| formula | space group | case | method | remark | theoretical E_g [eV] | experiment |
|---|---|---|---|---|---|---|
| ScGa₂AlO₆ | No. 146 | +2.4% uniaxial strain along [0001], other dimensions held | DFT-PBE | - | 4.00 | - |
| ZnBi₂Te₄ | - | isolated sheet | HSE06@PBE | - | 0.91 | - |
| YScO₃ | No. 155 | - | GW (G0W0@PBE) | - | 6.36 | YScO3 (amorphous): band gap = 6.0 eV (film) |
| GeSiO4 | Cmmm | +1.2% uniaxial strain along [001] | GW (G0W0@PBE) | - | 5.39 | - |
| ordered Si₀.₅Ge₀.₅ | No. 12 | +0.75% biaxial strain in the (100) plane | GFN1-xTB (tight binding) | - | 0.31 | Si0.5Ge0.5 (alloy, amorphous): optical gap = 1.45 eV (film, hydrogenated a-Si,Ge:H, about 50 at.% Ge, glow discharge, Tauc plot) |
| ordered ZnS₀.₈Te₀.₂ | No. 119 | +1.5% biaxial strain in the (001) plane | DFT-HSE06 | - | 2.26 | - |
| ordered Mg₀.₅Zn₀.₅O | No. 156 | - | HSE06+D4 | - | 3.08 | Mg0.5Zn0.5O (alloy): band gap = 4.5 eV (film, metastable solid solution) |
| Cu₂NBr | No. 5 | on the lattice of Cu2NCl | PBE+D4 | - | 0.00 | - |
| NbMoO₄ | No. 12 | -1.2% biaxial strain in the (010) plane | DFT-PBEsol | - | 0.00 | - |
| MgCd3O4 | P3m1 | -0.5% uniaxial strain along [0001] | DFT (LDA) | doubtful: the gap is so narrow that the bands may be crossed or inverted | 0.08 | - |
| ordered GaAs₀.₅Sb₀.₅ | No. 156 | on the lattice of Al2AsSb | DFT-PBEsol | - | 0.00 | unstrained GaAs0.5Sb0.5 (alloy, F-43m): band gap = 0.81 eV |
| PbSi₄CGe₄ | No. 160 | at 4 GPa | DFT-PBE | - | 0.00 | - |
| tetragonal WSi2 | I4/mmm | -0.5% biaxial strain in the (100) plane | WC | - | 0.00 | WSi2 (hexagonal, P6222): band gap = 0.4 eV (film, thermal gap from intrinsic region above 800 K, metastable phase, sheet resistivity vs temperature) |
| AuBiCl4 | Cmmm | at 3 GPa | LDA (VWN) | - | 0.87 | - |
| ordered GaTe₀.₅Se₀.₅ | No. 164 | -3.6% uniaxial strain along [0001], other dimensions held | PBE+D3(BJ) | - | 0.17 | GaTe0.5Se0.5 (alloy, monoclinic, C2/m): band gap = 1.8 eV (nanostructure, photoluminescence) |
| trigonal K₁.₅Na₀.₅CrO₄ | - | +2% biaxial strain in the (10-10) plane | LAK | - | 3.13 | - |